Simulation summary

| compound | symmetry | case | functional | remark | result | experiment |
|---|---|---|---|---|---|---|
| monoclinic CoPd2 | C2/m, No. 12 | (001)-oriented surface, 11.9 Å film | DFT (r2SCAN) | - | magnetic moment 0.92 μ_B/atom | - |
| Ca3NiMnO6 | R-3c | - | DFT-PBEsol | not the ground state; doubtful: two programs disagree under PBEsol | highest spin moment of any atom 2.591 μ_B | ordered moment = 2.2 μB (for Mn, neutron powder diffraction) |
| CuC4N2H4Cl2 | - | two-dimensional crystal | DFT (LDA) | - | highest spin moment of any atom 0.494 μ_B | - |
| monoclinic In3GaAl3N7 | Cm, No. 8 | C(N) (site 7 of 7), 1 in 21 | DD-RSH-CAM | - | theoretical max. energy gap near EF 1.759 eV; theoretical occupied-unoccupied gap 1.759 eV; total spin moment ms of the cell 1 μ_B; highest spin moment of any atom 0.416 μ_B | - |
| orthorhombic AgIn5 | Cmmm, No. 65 | - | MACE-MPA-0 (machine-learned potential) | without LO-TO splitting | maximum zone-center phonon frequency (no LO-TO splitting) 109 cm⁻¹ | - |
| tetragonal HfTi3C2N2 | P4mm, No. 99 | Mo(Ti) (site 1 of 3), 1 in 12 | SevenNet-0 (machine-learned potential) | - | substitution energy 2.81 eV | - |
| hexagonal Zr3Ti3Ge2Si | P-62m, No. 189 | (10-10)-oriented surface, 6.1 Å film | PET-OMat-S (machine-learned potential) | - | γ_surf 1.92 J/m^2 | - |
| trigonal LaAg3Sb2 | P-3m1, No. 164 | (10-10)-oriented surface, 4.0 Å film | HISS | doubtful: it includes the strain energy of another functional's geometry | γ_surf 0.89 J/m^2 | - |
| orthorhombic Na4TlI5 | Immm, No. 71 | (001)-oriented surface, 11.5 Å film | r2SCAN+rVV10 | - | γ_surf 0.33 J/m^2 | - |
| BaSc4Al5 | P4/mmm | (110) surface, 9.8 Å film | hybrid DFT (HSE06) | - | theoretical energy band gap 0.00 eV | - |
| monoclinic Mg2Pd2Ga3 | C2/m, No. 12 | (001)-oriented surface, 18.6 Å film | DFT (r2SCAN) | - | theoretical energy band gap 0.00 eV | - |
| tetragonal Cu2ZnO4 | I41/amd, No. 141 | Cd(Zn), 1 in 4 | DFT (r2SCAN) | not the ground state | lattice constant a 5.894 Å; c-axis length 8.367 Å; average bond length at the dopant site (4 nearest neighbors) 2.098 Å; volumetric strain based on volume per atom 2.876 % | - |